Calculated properties

According to SevenNet-0 (machine-learned potential), Cu4SnSiO8 (P2/m) has a volume of 11.2 A^3/atom.
According to rev-vdW-DF2, Mo3 S8 W1 (Imm2) (uniaxial strain ε = -3% along [001]) has a volume of 17.6 A^3/atom.
According to LDA, Au (Im-3m) has a volume of 16.7 A^3/atom. In the lab, Au (Fm-3m) shows a volume of 16.96 Å³/atom (diffraction).
At the EAM (force field) level, Mo4 W3 (Fmmm) (ε_biax = -1.6% in the (001) plane) shows a volume of 15.5 A^3/atom.
According to rev-vdW-DF2, Mo1 S8 Ta2 Ti1 (Pmm2) (ε_biax = +1% in the (010) plane) has a volume of 19.2 A^3/atom.
According to vdW-DF-C09, Sb (Cmce) (at 2 GPa) has a volume of 28.9 A^3/atom. In experiments on Sb (R-3m) at ambient pressure, the volume is 29.99 Å³/atom (78 K, diffraction).
At the MACE-MPA-0 (machine-learned potential) level, Na2TaNbO6 (C2/c) shows a volume of 14.1 A^3/atom.
According to PBE, magnesium aluminum oxide (R3m) (ε_biax = -1.5% in the (0001) plane) has a volume of 9.5 A^3/atom. As measured, unstrained MgAl2O4 (Fd-3m) has a volume of 9.45 Å³/atom (diffraction).
At the SCAN level, Al3 As1 P2 (P3m1) (ε_biax = +1.6% in the (0001) plane) shows a volume of 21.7 A^3/atom.
At the PBE level, half-Heusler LiMgAs shows a volume of 19.9 A^3/atom.
At the PBEsol level, Cl1 F2 Na3 (Immm) (Imm2-type ordering) shows a volume of 15.8 A^3/atom.
At the SevenNet-l3i5 (machine-learned potential) level, Cu2 O4 Si1 (I41/amd) shows a volume of 11.1 A^3/atom.